Al4PNSb2 in P-4m2, tetragonal was studied in r²SCAN (remark: without LO-TO splitting), where its highest optical phonon frequency at Γ equals 461 1/cm.
Sn2Au2Ba in I4/mmm, tetragonal was studied in GGA-PBEsol (remark: without LO-TO splitting), where its highest optical phonon frequency at Γ equals 143 1/cm.
MgSc2Pt2 in Immm was studied in AM05, where its volume per atom equals 18 Å^3/atom.
Within GGA-PBEsol, MgCN2 in I-4m2, tetragonal is found to have a lowest ω_opt(Γ) (< 0 if imaginary) of 170.9 1/cm, an average high-frequency dielectric constant of 2.824, a directionally averaged long-wavelength refractive index of 1.681 and a double refraction (ne − no) of 0.449.
LiO2Cl in Cmcm was studied in r²SCAN+D4, where its calculated lowest direct bandgap equals 3.633 eV.
Within HSE, Ni3La2Ge in P-6m2, hexagonal (+1% biaxial strain parallel to (0001), zero out-of-plane strain) (remark: without LO-TO splitting) is found to have a highest optical phonon frequency at Γ of 216 1/cm.
CuIr2Y2 in Immm, orthorhombic was studied in MACE-MPA-0 (machine-learned potential), where its lowest ω_opt(Γ) (< 0 if imaginary) equals 83.45 1/cm.
Within MS1, Ru2SrSiAs in I4mm, tetragonal is found to have a volume per atom of 19 Å^3/atom.
CsKS in P6_3/mmc, hexagonal was studied in r²SCAN, where its formation energy per atom equals -1.1 eV atom⁻¹.
Within r²SCAN+rVV10, RhMo in P4/mmm, tetragonal is found to have a formation energy per atom of -0.2 eV atom⁻¹.
Within vdW-DF-C09, rock-salt InP (-0.5% (110) biaxial strain) is found to have a density of electronic states g(E) within roughly 0.2 eV on either side of the Fermi level of 0.554 states/eV per atom, an avg. Fermi velocity vF of 7.403 10⁵ m/s, a strain energy of 0.496 meV/atom and an avg. in-plane stress (+ = tension) of -0.784 GPa.
Within LMBJ, RhNa2CsCl6 in R-3, rhombohedral (under 6 GPa) is found to have a calculated electronic band gap of 3.1 eV.
Zn2BeO3 in Imm2, orthorhombic was studied in PET-OMat-S (machine-learned potential), where its volume per atom equals 10 Å^3/atom.
Within SevenNet-l3i5 (machine-learned potential), Ga2Cs2As2O in C2/m, monoclinic ([100], [010] shear strain component = +2.25%) is found to have a lowest ω_opt(Γ) (< 0 if imaginary) of 40.65 1/cm.
L12-ordered Pt3Co ([110], [001] shear strain component = +3.6%) was studied in GAM, where its density of electronic states g(E) within roughly 0.2 eV on either side of the Fermi level equals 1.412 states/eV per atom, its avg. Fermi velocity vF equals 2.843 10⁵ m/s, its spin polarization near EF equals -59.19 %, its maximum atom-resolved spin moment equals 2.179 Bohr magnetons, its strain energy equals 8.969 meV/atom and its shear stress component equals 5.285 GPa. As measured, unstrained Pt3Co (Pm-3m) has an ordered moment of 1.64 μB (for Co, polarized neutron diffraction).
Al2B2NAs3 in Cm was studied in r²SCAN (remark: doubtful: the gap is so narrow that the bands may be crossed or inverted), where its calculated lowest direct bandgap equals 0.522 eV.
In2S2Te in Cc, monoclinic was studied in r²SCAN, where its mean bond length at the In site for 4-fold coordination equals 2.609 Å.
Within GGA-PBEsol, InAuPtSr in R3m, rhombohedral is found to have a K0 of 61 GPa.
Within r²SCAN, Ga2CuLiSe2S2 in C2, monoclinic (-1.2% (010) biaxial strain) is found to have a lowest ω_opt(Γ) (< 0 if imaginary) of 75.31 1/cm.
zinc-blende CdS in F-43m (+2.4% uniaxial strain along [111]) was studied in r²SCAN, where its calculated lowest direct bandgap equals 1.468 eV. Measurements on unstrained CdS (sphalerite, F-43m) find a band gap of 2.42 eV (298 K).
Pt2MnTi in I4/mmm, tetragonal was studied in HSE, where its lowest ω_opt(Γ) (< 0 if imaginary) equals 89.60 1/cm.
Within r²SCAN, PbPdF6 in R-3, rhombohedral (remark: doubtful: two programs disagree under PBEsol) is found to have a unit cell dimension a of 5.310 Å.
Within GGA-PBEsol, ordered CuGa0.5Al0.5O2 in P-3m1, trigonal (under 12 GPa) (remark: doubtful: two programs disagree under PBEsol) is found to have a calculated lowest direct bandgap of 2.378 eV.
BAl6P6As in R3m was studied in LDA, where its volume per atom equals 19 Å^3/atom.